Calculated properties

Task: estimate the PBEsol result for La incorporated on the Y sublattice ($\mathrm{La_{Y}}$) in yttrium orthotantalate (YTaO$_4$) (No. 4) (1 out of 4).
Answer: computed largest energy gap near the Fermi level 2.934 eV and computed E$_{LUMO}$ − E$_{HOMO}$ 2.934 eV
In the lab, undoped YTaO4 (phase not stated) shows an optical gap of 5.2 eV (luminescence excitation spectrum).

Task: estimate the HSEsol result for TiSiC$_2$ (No. 160).
Answer: computed largest energy gap near the Fermi level 2.062 eV and computed E$_{LUMO}$ − E$_{HOMO}$ 2.062 eV

Q: What does HSE06 give for BaSr2P2O8 (R-3m)?
A: The computed largest energy gap near the Fermi level is 7.061 eV and the computed E$_{LUMO}$ − E$_{HOMO}$ is 7.061 eV.

Task: estimate the optB88-vdW result for Al incorporated on the B sublattice ($\mathrm{Al_{B}}$) in InBP$_2$ (No. 115) (1 out of 8).
Answer: computed largest energy gap near the Fermi level 0.382 eV and computed E$_{LUMO}$ − E$_{HOMO}$ 0.382 eV

Task: estimate the PBE+D3(BJ) result for Te incorporated on the I sublattice ($\mathrm{Te_{I}}$) in aurous iodide (AuI) (No. 138) (biaxial ε$_∥$ = +3% on (001), 12.5% Te) (remark: doubtful: the moment doesn't fit the electron count, so bands are partly filled on this k-mesh).
Answer: computed largest energy gap near the Fermi level 1.257 eV and computed E$_{LUMO}$ − E$_{HOMO}$ 0.000 eV

Q: What does PBE0 give for a neutral vacant O site ($\mathrm{Va_{O}}$) (site 5 of 6) in ordered Mg$_{0.5}$Zn$_{0.5}$O (No. 156) (48-atom simulation cell)?
A: The computed largest energy gap near the Fermi level is 2.430 eV and the computed E$_{LUMO}$ − E$_{HOMO}$ is 2.430 eV.
In the lab, Mg0.5Zn0.5O (alloy, P63mc) shows a band gap of 4.5 eV (film).

Task: estimate the PBE+D3(BJ) result for O incorporated on the N sublattice ($\mathrm{O_{N}}$) (site 1 of 2) in beta-trisilicon tetranitride (No. 176) (1 out of 16).
Answer: computed largest energy gap near the Fermi level 4.006 eV and computed E$_{LUMO}$ − E$_{HOMO}$ 0.000 eV
In the lab, undoped Si3N4 (amorphous) shows a band gap of 5.0 eV (stoichiometric).

Q: What does PBEsol give for Se incorporated on the Te sublattice ($\mathrm{Se_{Te}}$) (5-fold site) in LaOBiTe$_2$ (No. 67) (1 out of 12)?
A: The computed largest energy gap near the Fermi level is 0.543 eV and the computed E$_{LUMO}$ − E$_{HOMO}$ is 0.543 eV.

Task: estimate the r2SCAN+rVV10 result for N substituting for O (site 1 of 3) in B-Ta2O5 (C2/c) (5% N).
Answer: computed largest energy gap near the Fermi level 1.818 eV and computed E$_{LUMO}$ − E$_{HOMO}$ 0.848 eV
When undoped Ta2O5 (Amm2) is measured, the band gap is 4.0 eV (powder, diffuse reflectance).

Q: What does HSE06@PBE give for N substituting for O (site 2 of 4) in monoclinic RbTaO3 (C2/m) (8.33% N)?
A: The computed largest energy gap near the Fermi level is 2.356 eV, the computed E$_{LUMO}$ − E$_{HOMO}$ is 2.013 eV, the total spin moment per cell is 1 μB and the largest local magnetic moment (spin contribution) is 0.252 μB.

Task: estimate the PBE result for cubic barium metastannate (No. 221).
Answer: computed largest energy gap near the Fermi level 0.441 eV and computed E$_{LUMO}$ − E$_{HOMO}$ 0.441 eV
Experimentally, it has a band gap of 2.99 eV (cubic perovskite, single crystal, 297 K, indirect, optical transmission).

Task: estimate the PBE result for Zn substituting for Au in NaAuF4 (I4/mcm) (1 in 4).
Answer: computed largest energy gap near the Fermi level 2.131 eV and computed E$_{LUMO}$ − E$_{HOMO}$ 0.000 eV

Q: What does PBEsol give for Au substituting for Zn in MgZnGe2O6 (R3) (1 in 4)?
A: The computed largest energy gap near the Fermi level is 1.073 eV and the computed E$_{LUMO}$ − E$_{HOMO}$ is 0.000 eV.

Task: estimate the PBE result for SnPbTe$_2$ (No. 129).
Answer: computed largest energy gap near the Fermi level 0.204 eV and computed E$_{LUMO}$ − E$_{HOMO}$ 0.204 eV

Task: estimate the PBE+D3 result for O incorporated on the N sublattice ($\mathrm{O_{N}}$) (site 8 of 8) in ordered Ge$_{1.5}$Si$_{1.5}$N$_4$ (No. 6) (O doping level: 6.25%).
Answer: computed largest energy gap near the Fermi level 2.033 eV and computed E$_{LUMO}$ − E$_{HOMO}$ 0.000 eV

Q: What does HSE06 give for gamma-trigermanium tetranitride?
A: The computed largest energy gap near the Fermi level is 3.196 eV and the computed E$_{LUMO}$ − E$_{HOMO}$ is 3.196 eV.

Task: estimate the PBE result for hafnium(IV) silicate (HfSiO$_4$) (No. 216).
Answer: computed largest energy gap near the Fermi level 4.922 eV and computed E$_{LUMO}$ − E$_{HOMO}$ 4.922 eV
In the lab, HfSiO4 (amorphous) shows a band gap of 6.0 eV.

Q: What does HSE06@PBE give for ordered Hf$_{0.5}$Zr$_{0.5}$O$_2$ (No. 4)?
A: The computed largest energy gap near the Fermi level is 6.027 eV and the computed E$_{LUMO}$ − E$_{HOMO}$ is 6.027 eV.

Task: estimate the PBEsol result for Ca incorporated on the Na sublattice ($\mathrm{Ca_{Na}}$) in NaCoCl$_3$ (No. 63) (1 out of 6).
Answer: computed largest energy gap near the Fermi level 0.456 eV and computed E$_{LUMO}$ − E$_{HOMO}$ 0.000 eV

Q: What does mBJ give for a neutral vacant Zn site ($\mathrm{Va_{Zn}}$) (site 4 of 6) in Zn$_6$SSe$_5$ (No. 1) (24-atom simulation cell) (remark: doubtful: the moment doesn't fit the electron count, so bands are partly filled on this k-mesh)?
A: The computed largest energy gap near the Fermi level is 2.630 eV and the computed E$_{LUMO}$ − E$_{HOMO}$ is 0.000 eV.

Q: What does r2SCAN+D3(BJ)-ATM give for Nb incorporated on the Sn sublattice ($\mathrm{Nb_{Sn}}$) in Ba$_2$ZrSnO$_6$ (No. 225) (1 out of 4)?
A: The computed largest energy gap near the Fermi level is 3.538 eV and the computed E$_{LUMO}$ − E$_{HOMO}$ is 0.000 eV.
In the lab, undoped BaZr0.5Sn0.5O3 (alloy, Pm-3m) shows a band gap of 4.2 eV (UV-vis diffuse reflectance at room temperature).

Q: What does rev-vdW-DF2 give for a neutral vacant Pb site ($\mathrm{Va_{Pb}}$) in cubic perovskite lead metastannate (40-atom simulation cell)?
A: The computed largest energy gap near the Fermi level is 1.433 eV and the computed E$_{LUMO}$ − E$_{HOMO}$ is 0.000 eV.
In the lab, undoped PbSnO3 (Fd-3m) shows a band gap of 2.8 eV (powder, UV-vis diffuse reflectance).

Task: estimate the r2SCAN+D3(BJ)-ATM result for a neutral O vacancy (site 1 of 6) in La2LuScO6 (Pm) (30-atom cell).
Answer: computed largest energy gap near the Fermi level 2.705 eV and computed E$_{LUMO}$ − E$_{HOMO}$ 1.174 eV

Task: estimate the PBEsol result for a neutral O vacancy (next to 2 Ti) in tetragonal PbTiO3 (P4mm) (under +2% of biaxial strain in the (001) plane, 40-atom cell).
Answer: computed largest energy gap near the Fermi level 1.378 eV and computed E$_{LUMO}$ − E$_{HOMO}$ 0.000 eV

Q: What does GFN1-xTB (tight binding) give for WMoS$_2$Se$_2$ (No. 156)?
A: The computed largest energy gap near the Fermi level is 0.905 eV and the computed E$_{LUMO}$ − E$_{HOMO}$ is 0.905 eV.
In experiments on WMoS2Se2 (alloy, P63/mmc), the optical gap is 1.74 eV (nanostructure, UV-Vis absorbance).

Q: What does PBE give for In substituting for Zn in MgCdZnO3 (P3m1) (1 in 4)?
A: The computed largest energy gap near the Fermi level is 0.695 eV and the computed E$_{LUMO}$ − E$_{HOMO}$ is 0.000 eV.

Task: estimate the PBEsol result for a neutral N self-interstitial ($\mathrm{N_{i}}$) in Hf$_3$Ge$_3$N$_8$ (No. 146) (28-atom simulation cell).
Answer: computed largest energy gap near the Fermi level 0.961 eV and computed E$_{LUMO}$ − E$_{HOMO}$ 0.314 eV

Task: estimate the LDA result for Cd substituting for Al (site 1 of 3) in ScAl3N4 (P3m1) (1 in 12).
Answer: computed largest energy gap near the Fermi level 2.333 eV and computed E$_{LUMO}$ − E$_{HOMO}$ 0.000 eV

Q: What does HSE06@PBE give for a neutral Mg self-interstitial ($\mathrm{Mg_{i}}$) in CaMgTe$_2$ (No. 156) (36-atom supercell at +1.2% (0001) epitaxial strain)?
A: The computed largest energy gap near the Fermi level is 1.544 eV and the computed E$_{LUMO}$ − E$_{HOMO}$ is 0.803 eV.

Q: What does HSE06@PBE give for C incorporated on the N sublattice ($\mathrm{C_{N}}$) (site 3 of 8) in ordered Ge$_{0.5}$Si$_{2.5}$N$_4$ (No. 6) (1 out of 16)?
A: The computed largest energy gap near the Fermi level is 3.277 eV, the computed E$_{LUMO}$ − E$_{HOMO}$ is 2.004 eV and the largest local magnetic moment (spin contribution) is 0.235 μB.

Q: What does PBE give for I incorporated on the Se sublattice ($\mathrm{I_{Se}}$) in zincblende magnesium selenide (I doping level: 6.25%)?
A: The computed largest energy gap near the Fermi level is 2.333 eV and the computed E$_{LUMO}$ − E$_{HOMO}$ is 0.000 eV.
Experimentally, undoped MgSe (zinc blende, F-43m) has a band gap of 4.05 eV (300 K).

Q: What does HSE06@PBE give for a neutral Se vacancy in zinc-blende CdSe (F-43m) (32-atom cell)?
A: The computed largest energy gap near the Fermi level is 1.434 eV and the computed E$_{LUMO}$ − E$_{HOMO}$ is 1.434 eV.
Experiment gives undoped CdSe (zincblende, F-43m) a band gap of 1.67 eV.